[r²SCAN] Cu₅HgSn₂Te₄Se₄ [P-42m]: shear modulus = 21 GPa, Young's modulus = 55 GPa
[r²SCAN] Ba₂SrAu₂Al₂O₅ [I4/mmm]: shear modulus = 44 GPa, Young's modulus = 115 GPa
[PBEsol] Ti₂Fe₂Ir₂ZnSi [R-3m]: shear modulus = 124 GPa, Young's modulus = 317 GPa
[r²SCAN] SnTe [R3m]: shear modulus = 20 GPa, Young's modulus = 50 GPa [measured: SnTe (Fm-3m): shear modulus = 19.7 GPa (ultrasonic pulse echo), Young's modulus = 51.2 GPa (ultrasonic pulse echo)]
[r²SCAN] Sc₂(CN₂)₃ [R-3c]: shear modulus = 32 GPa, Young's modulus = 85 GPa
[r²SCAN] CuIn₇Se₁₀ [P1]: shear modulus = 13 GPa, Young's modulus = 32 GPa
[r²SCAN] Ta₉B₈ [I-4m2]: shear modulus = 205 GPa, Young's modulus = 498 GPa
[PBEsol] La₂Zn₃Al₅ [P4mm]: shear modulus = 53 GPa, Young's modulus = 130 GPa
[r²SCAN] Ta9W [R-3m]: shear modulus = 73 GPa, Young's modulus = 196 GPa
[r²SCAN] Ba₃ZnTa₂O₉ [P-3m1]: shear modulus = 74 GPa, Young's modulus = 190 GPa
[r²SCAN] Y₄ZrRuRhN [C2]: shear modulus = 35 GPa, Young's modulus = 94 GPa
[r²SCAN] Zr2B2N [P-6m2]: shear modulus = 189 GPa, Young's modulus = 453 GPa
[r²SCAN] C40 TaSi₂: shear modulus = 157 GPa, Young's modulus = 371 GPa [measured: shear modulus = 151 GPa (295 K, resonant ultrasound spectroscopy), Young's modulus = 359 GPa (295 K, resonant ultrasound spectroscopy)]
[r²SCAN] MgSi4N6 [P21/m]: shear modulus = 60.2 GPa, Young's modulus = 148 GPa
[r²SCAN] NiP [Pbca]: shear modulus = 79 GPa, Young's modulus = 205 GPa
[r²SCAN] columbite-type MnV₂O₆: shear modulus = 69 GPa, Young's modulus = 175 GPa
[r²SCAN] La₈Ac₃TlPo₁₂ [P-3m1]: shear modulus = 18 GPa, Young's modulus = 49 GPa
[r2SCAN+U] YCuO2 [P2/c]: shear modulus = 47 GPa, Young's modulus = 125 GPa
[r2SCAN+rVV10] CaGe₅(P₂Se₆)₃ [Pc]: shear modulus = 15 GPa, Young's modulus = 37 GPa
[r²SCAN] L12 Cu₃Al: shear modulus = 49 GPa, Young's modulus = 132 GPa [measured: Cu3Al (bcc, Im-3m): Young's modulus = 81.4 GPa (polycrystal, 873 K)]
[r²SCAN] TaReB [Pmma]: shear modulus = 202 GPa, Young's modulus = 504 GPa
[r²SCAN] InBi [P4/mmm]: shear modulus = 9 GPa, Young's modulus = 25 GPa
[r2SCAN+rVV10] Al₅Nb₃O₁₂ [Cmcm]: shear modulus = 131 GPa, Young's modulus = 316 GPa
[r²SCAN] Zr₆MoCl₁₂ [R-3]: shear modulus = 14 GPa, Young's modulus = 34 GPa
[r²SCAN] BeTi(BO₃)₂ [R-3]: shear modulus = 93 GPa, Young's modulus = 240 GPa
[r²SCAN] PaNi₄As₂ [P4₂/mnm]: shear modulus = 59 GPa, Young's modulus = 159 GPa
[r2SCAN+U] Ni2CrVO6 [R3]: shear modulus = 88 GPa, Young's modulus = 228 GPa
[r²SCAN] CsBa₄SrTa₃Nb₃O₁₈ [Pmm2]: shear modulus = 103 GPa, Young's modulus = 261 GPa
[r2SCAN+rVV10] GaGe2SbTe6 [P-31c]: shear modulus = 15 GPa, Young's modulus = 38 GPa
[r²SCAN] LaTaO₄ [C2/c]: shear modulus = 60 GPa, Young's modulus = 157 GPa
[r2SCAN+rVV10] AgAuGa₂Te₄ [Pc]: shear modulus = 19 GPa, Young's modulus = 51 GPa
[r2SCAN+rVV10] FeTaTe₃ [P2₁/m]: shear modulus = 22 GPa, Young's modulus = 52 GPa